{"compound": "antiperovskite Sr3SbN", "space_group": "Pm-3m", "method": "r²SCAN+rVV10", "calculated Eg [eV]": 0.5, "experimental value": "band gap 1.15 eV (powder, diffuse reflectance)"}
{"compound": "ScMgB", "space_group": "R-3m", "method": "r2SCAN", "Sc magnetic moment [Bohr magnetons]": 0.14}
{"compound": "NbOF3", "space_group": "P212121", "method": "r2SCAN", "m*h,b [m0]": 0.94, "mh* (∥ c) [m0]": 14, "hole effective mass along the a axis [m0]": 48}
{"compound": "NaGdSiS4", "space_group": "P21", "method": "HSE06", "calculated Eg (direct) [eV]": 3.82}
{"compound": "SrAg2InSe4", "space_group": "I-42m", "method": "r²SCAN+rVV10", "C11 [GPa]": 104, "C12 [GPa]": 58.8, "C13 [GPa]": 23.8, "C33 [GPa]": 61.5, "C44 [GPa]": 13.7, "C66 [GPa]": 22.9}
{"compound": "Ag3IrF6", "space_group": "P2_1/c", "method": "r²SCAN shifted to the HSE06 gap", "calculated absorption edge offset above Eg [eV]": 0.63, "optical absorption edge at 10 μm⁻¹ (direct transitions only) [eV]": 4.64, "α_dir(589 nm) [per μm]": 0.063, "theoretical maximum power conversion efficiency of a 0.5 μm thick solar cell from direct absorption [%]": 10.3}
{"compound": "Rb2InGaBr6", "space_group": "Fm-3m", "method": "HSE06", "calculated Eg [eV]": 1.2}
{"compound": "Sc4N2Te3", "space_group": "Pnma", "method": "r2SCAN", "Bader partial charge averaged over Sc sites [e]": 1.82, "Bader partial charge averaged over N sites [e]": -1.75, "Bader partial charge averaged over Te sites [e]": -1.26}
{"compound": "Cr3N2", "space_group": "I4/mmm", "method": "r2SCAN", "reflectance at 450 nm [%]": 45, "reflectance at 550 nm [%]": 49, "reflectance at 633 nm [%]": 47, "reflectance at 650 nm [%]": 47}
{"compound": "Ca2HfVO6", "space_group": "P2_1/c", "method": "r²SCAN+U shifted to the HSE06 gap", "n(0)": 2.13, "electronic part of the relative permittivity (εel)": 4.54, "refractive index at 589 nm": 2.23, "Δn(λ → ∞)": 0.056, "589 nm birefringence": 0.064, "optical absorption edge at 1 μm⁻¹ (direct transitions only) [eV]": 2.77}
{"compound": "Nb2Rh2SnGe", "space_group": "Pm", "method": "r2SCAN", "energy above the hull (EAH) [meV atom⁻¹]": 20, "E_coh per atom [eV per atom]": 5.75, "D_calc [g cm⁻³]": 8.72, "DFT+SOC formation energy [eV per atom]": -0.605}
{"compound": "SrRuRhGe2", "space_group": "I-4m2", "method": "r2SCAN", "EFG tensor eigenvalue Vzz for Sr [×10²¹ V/m²]": -7.06, "asymmetry parameter η of the Sr EFG tensor": 0.00, "magnitude of the Sr quadrupole coupling constant [MHz]": 52.0, "highest-frequency Sr NQR line [MHz]": 8.67, "EFG tensor eigenvalue Vzz for Ru [×10²¹ V/m²]": 1.76, "asymmetry parameter η of the Ru EFG tensor": 0.00}
{"compound": "Na3Sr3AlAs4", "space_group": "P63mc", "method": "r²SCAN+rVV10", "VB1–VB2 splitting [eV]": 0.14}
{"compound": "Ag5Br2F3", "space_group": "C2/m", "method": "r²SCAN+SOC", "valence-band spin splitting [meV]": 0.00, "valence-band spin-splitting coefficient α [eV Å]": 0.00, "spin splitting ΔCB [meV]": 0.00, "linear spin-splitting coefficient of the conduction band [eV Å]": 0.00}
{"compound": "Sc2CoSn2", "space_group": "Ibam", "method": "r2SCAN", "density of states at the Fermi level with spin-orbit coupling [per eV per atom]": 0.48}
{"compound": "Ti6Fe5Ru", "space_group": "Immm", "method": "r2SCAN", "C44 [GPa]": 92.4, "C55 [GPa]": 161, "C66 [GPa]": 92.0}
{"compound": "CdRhF5", "space_group": "C2/c", "method": "r2SCAN", "Bader partial charge averaged over Cd sites [e]": 1.58, "Bader partial charge averaged over Rh sites [e]": 1.72, "Bader partial charge averaged over F sites [e]": -0.66}
{"compound": "Sr10Cu5WMo4O30", "space_group": "C2/m", "method": "r²SCAN shifted to the HSE06 gap", "RI at 589 nm (along b)": 2.14, "refractive index n for 589 nm light polarised at 35° to the c axis": 2.39, "real part of the refractive index at 589 nm with the electric field 46° off the a axis": 2.41}
{"compound": "Rb2TiI4F2", "space_group": "C2/m", "method": "r²SCAN+rVV10", "NN Ti–F separation [Å]": 1.82, "NN Ti–I separation [Å]": 2.79, "NN Rb–F separation [Å]": 2.93}
{"compound": "LuCu4Al8", "space_group": "I4/mmm", "method": "r2SCAN", "wavelength of the dip in R(λ) [nm]": 660, "reflectance R(λ_dip) [%]": 65}
{"compound": "KBaB5O9", "space_group": "P2_1/c", "method": "r2SCAN", "effective electron mass in the b direction [m0]": 0.62, "effective mass of electrons in the [101] direction [m0]": 0.67, "effective electron mass at 24° to the a direction [m0]": 0.83}
{"compound": "Li4PdGaO6", "space_group": "C2", "method": "r2SCAN", "calculated Eg [eV]": 0.0}
{"compound": "MgRuIn4", "space_group": "I4/mcm", "method": "r2SCAN", "mean Bader atomic volume of magnesium [Å^3]": 6.4, "mean Bader atomic volume of ruthenium [Å^3]": 23.3, "mean Bader atomic volume of indium [Å^3]": 25.1}
{"compound": "Pd5Ag2Au4", "space_group": "P-1", "method": "r2SCAN", "density of states at the Fermi level with spin-orbit coupling [per eV per atom]": 0.35}
{"compound": "Hf2RhAs", "space_group": "P2_1/m", "method": "r2SCAN", "NN Rh–As separation [Å]": 2.59, "NN Hf–Rh separation [Å]": 2.69, "NN Hf–As separation [Å]": 2.70}
{"compound": "K3Mn2Cl2F5", "space_group": "I4/mmm", "method": "r²SCAN+U", "NN Mn–F separation [Å]": 2.08, "NN Mn–Cl separation [Å]": 2.52, "NN K–F separation [Å]": 2.93}
{"compound": "LaY2Ni4Al2", "space_group": "C2/m", "method": "r2SCAN", "number of electrons in occupied 3d states per Ni atom": 8.9, "occupied Ni 3d band center relative to the Fermi level [eV]": -1.98, "number of electrons in occupied 3p states per Al atom": 2.5, "occupied Al 3p band center relative to the Fermi level [eV]": -2.64}
{"compound": "RbCoAlCl6", "space_group": "C2", "method": "r²SCAN+U+rVV10", "electron density-of-states effective mass [m0]": 17, "Nc at 300 K [per cm³]": 1.8e+21, "energy offset of the next same-spin conduction band [eV]": 0.74, "mh* [m0]": 7.7, "valence-band density-of-states effective mass [m0]": 7.5, "VB effective density of states at 300 K [per cm³]": 5.1e+20}
{"compound": "MnPd2Zn", "space_group": "I4/mmm", "method": "r2SCAN", "logarithmic derivative of the magnetic moment with respect to volume": 0.33, "hydrostatic bulk modulus [GPa]": 150}
{"compound": "C22H24N4O4Zn", "space_group": "P-1", "method": "HSE06", "calculated Eg [eV]": 2.5}
{"compound": "TiNiGe", "space_group": "Pnma", "method": "r2SCAN", "C11 [GPa]": 264, "C12 [GPa]": 121, "C13 [GPa]": 102, "C22 [GPa]": 262, "C23 [GPa]": 133, "C33 [GPa]": 311}
{"compound": "Sc2PtB6", "space_group": "Pbam", "method": "r2SCAN", "density of states at the Fermi level with spin-orbit coupling [per eV per atom]": 0.26, "cohesive energy including spin-orbit coupling [eV per atom]": 6.26}